DFT results

ZnAl2O4 (Cmcm) by rigid-ion Morse (force field) (remark: without LO-TO splitting) -> top optical phonon 867 cm⁻¹ [experimental value: ZnAl2O4 (Fd-3m): highest zone-centre phonon 758 cm⁻¹ (single crystal, Raman)]
Sn4CSi3 (Amm2) by MACE-MPA-0 (machine-learned potential) (remark: without LO-TO splitting) -> top optical phonon 414 cm⁻¹
CdHg3Se3Te (Amm2, no. 38) by MACE-MPA-0+D3(BJ) (machine-learned potential) (remark: without LO-TO splitting) -> top optical phonon 159 cm⁻¹
ZrGeO4 (Cmmm, no. 65) by rigid-ion Morse (force field) (remark: without LO-TO splitting) -> top optical phonon 956 cm⁻¹ [experimental value: ZrGeO4 (I41/a): highest zone-centre phonon 802 cm⁻¹ (powder, Raman spectroscopy)]
Zr3FeCu (Fmmm) by PET-OMat-S (machine-learned potential) (remark: without LO-TO splitting) -> top optical phonon 260 cm⁻¹
Lu3Zn4Si2 (P-62m, no. 189) by hybrid DFT (HSE06) (remark: without LO-TO splitting) -> top optical phonon 308 cm⁻¹
TiNb2Cd (P42/mmc, no. 131) by DFT (PBEsol) (remark: without LO-TO splitting) -> top optical phonon 282 cm⁻¹
Cd2GeSiAs4 (I-42m, no. 121) by PET-MAD-S 1.6 (machine-learned potential) (remark: without LO-TO splitting) -> top optical phonon 375 cm⁻¹
Nb4Li3 (P6/mmm) by DFT (PBEsol) (remark: without LO-TO splitting) -> top optical phonon 586 cm⁻¹
In5Ga2As7 (R3m) by SG4 (remark: without LO-TO splitting) -> top optical phonon 252 cm⁻¹
GaAl4As4Sb (Imm2, no. 44) by DFT (PBEsol) (remark: without LO-TO splitting) -> top optical phonon 373 cm⁻¹
MgCdZn4Se6 (P3m1, no. 156) by SevenNet-l3i5 (machine-learned potential) (remark: without LO-TO splitting) -> top optical phonon 294 cm⁻¹
CuScAlSe2Te2 (C2, no. 5) by PET-MAD-S 1.6 (machine-learned potential) (remark: without LO-TO splitting) -> top optical phonon 349 cm⁻¹
Hf5Zn2Al (I4/mmm, no. 139) by hybrid DFT (HSE06) (remark: without LO-TO splitting) -> top optical phonon 249 cm⁻¹
TaTi2 (P63/mmc, no. 194) by MACE-MPA-0 (machine-learned potential) (remark: doubtful: it relaxed to a cell whose proportions differ from the given one's by over 8%; without LO-TO splitting) -> top optical phonon 247 cm⁻¹
NaCuH2S2 (Pm, no. 6) by SevenNet-l3i5+D3(BJ) (machine-learned potential) (remark: without LO-TO splitting) -> top optical phonon 2576 cm⁻¹
LaHf5N4 (C2/m, no. 12) by PET-OMat-S (machine-learned potential) (remark: without LO-TO splitting) -> top optical phonon 575 cm⁻¹
CaAu2 (P6/mmm, no. 191) by PET-OMat-S (machine-learned potential) (remark: without LO-TO splitting) -> top optical phonon 130 cm⁻¹
Hf2V3Rh (R-3m, no. 166) by hybrid DFT (HSE06) (remark: without LO-TO splitting) -> top optical phonon 344 cm⁻¹
MnCr6Ga6 (Immm, no. 71) by PET-OMat-S (machine-learned potential) (remark: without LO-TO splitting) -> top optical phonon 314 cm⁻¹
C12H14N4O6Zn (P-1, no. 2), at 0.5 GPa by PET-OMAD-S+D3(BJ) (machine-learned potential) (remark: without LO-TO splitting) -> top optical phonon 3134 cm⁻¹
BaSrCu2S2F2 (P4mm, no. 99) by SevenNet-0 (machine-learned potential) (remark: without LO-TO splitting) -> top optical phonon 288 cm⁻¹
LaSc3O6 (Imm2, no. 44) by SevenNet-0+D3(BJ) (machine-learned potential) (remark: without LO-TO splitting) -> top optical phonon 682 cm⁻¹
C4H8N10S8 (P-1) by HSE06+D3(BJ) (remark: without LO-TO splitting) -> top optical phonon 3419 cm⁻¹